BaAg2As2 in I4/mmm (+0.8% [001] uniaxial strain) was studied in r²SCAN, where its cell volume per atom equals 23.6 Å³/atom. Experimentally, unstrained BaAg2As2 (I4/mmm) has a volume of 23.02 Å³/atom (295 K, diffraction). Ti2Ni3 in Cmcm was studied in r²SCAN, where its lattice parameter along the a axis equals 13.27 Å, its unit cell dimension b equals 4.426 Å, its lattice parameter c equals 4.304 Å, its volumetric mass density equals 7.145 g cm⁻³ and its average nearest-neighbour interatomic distance equals 2.448 Å. Within N12-SX, VCoGe in P4/nmm is found to have a calculated band gap of 0.00 eV. C10H6Tl2F4N4 in C2/m was studied in r²SCAN+D3(BJ), where its ΔEf equals -0.12 eV atom⁻¹. Within SevenNet-0 (machine-learned potential), VPd3 in P63/mmc is found to have an elastic stiffness c44 of 25.64 GPa, a ν_VRH of 0.391, a longitudinal sound speed in the polycrystalline material of 4.633 km s⁻¹, a transverse wave speed cT in a polycrystalline solid of 1.957 km s⁻¹ and a θD from elastic constants of 268.1 K. When VPd3 (I4/mmm) is measured, the longitudinal speed of sound is 5.137 km/s (polycrystal, ultrasonic) and the transverse speed of sound is 2.66 km/s (by ultrasonic measurement, on a polycrystal). Within HSE06, Ir3CuAl4 in P4/mmm is found to have a calculated band gap of 0.00 eV. ScAg5As in P4/mmm (+2% biaxial strain in the (001) plane) was studied in r²SCAN+SOC, where its calculated band gap equals 0.00 eV. Within r²SCAN, Cd2NiC10N4O8H14Cl4 in P-1 is found to have a ΔEf of -0.69 eV atom⁻¹. Mg2CdSn3O6 in Cm (shear strain of +2.25% between the [100] and [010] directions) was studied in r²SCAN+D3(BJ), where its strain energy per atom equals 0.220 meV atom⁻¹ and its shear stress τ equals 0.183 GPa. Within PBEsol, Hf3Mn4Al in R-3m is found to have a transverse wave speed cT in a polycrystalline solid of 2.540 km s⁻¹ and a θD from elastic constants of 345.7 K. ZnSeO4 in I41/a was studied in HSE06, where its calculated minimum vertical band gap equals 4.649 eV. Ti3NiS6 in R-3 (under biaxial strain of +1.6% in the (0001) plane) was studied in GFN1-xTB (tight binding) (remark: doubtful: it relaxed to a cell whose proportions differ from the given one's by over 8%), where its cell volume per atom equals 17.4 Å³/atom. Experimentally, unstrained Ti3NiS6 (R-3) has a volume of 16.95 Å³/atom (diffraction). Within rev-vdW-DF2, Ag2As2SeS in Pc is found to have a ΔEf of 0.00 eV atom⁻¹. Within PBEsol, TiW2Mo4Al in R-3m (R-3m ordering, 50% unlike pairs) is found to have a cell volume per atom of 15.3 Å³/atom. KRhGeS4 in Imma was studied in HSE06 (remark: doubtful), where its CBM effective mass equals 0.85 m₀. Co3Al4 in I4/mmm was studied in PBEsol, where its lattice parameter along the a axis equals 2.991 Å, its lattice parameter c equals 19.29 Å, its volumetric mass density equals 5.478 g cm⁻³, its average nearest-neighbour interatomic distance equals 2.421 Å, its minimum first-shell coordination distance d_min of Co equals 2.370 Å and its longest Co bond length in the first coordination shell equals 2.991 Å.